First-principles data

compound	space group	system	theory	result	experimental value
Cr3Te2Se	P-6m2	-	PBE	magnetization M 1.99 μB per atom	-
Cl6 K2 Mo1	#225	-	MACE-MPA-0 (machine-learned potential)	average volume per atom 29.2 A^3/atom	volume 26.55 Å³/atom (diffraction)
O6 Pb2 Ti1 V1	#123	-	SCAN	density of states within about 0.2 eV of the Fermi energy 0.194 states/eV per atom; DOS spin polarization near E_F 99.99 %; largest single-site spin moment (m_max) 1.032 μ_B	-
Cd2 S1 Te2 Zn1	#44	+1% biaxial strain in the (001) plane	LDA	average volume per atom 27.5 A^3/atom	-
Mo1 O12 W3	#123	at 3 GPa	LDA	average volume per atom 13.4 A^3/atom	-
PtCuAl4	P4/mmm	-	MACE-MPA-0 (machine-learned potential)	C44 40.94 GPa	-
Ni8PI	P-4	-	PET-OMat-S (machine-learned potential)	C44 9.71 GPa	-
Co2 Fe2 Pd1	#107	+2.25% biaxial strain in the (100) plane, other dimensions held	EAM (force field)	strain energy 13.33 meV atom⁻¹; average of the two in-plane principal stresses (tension taken as positive) 7.485 GPa	-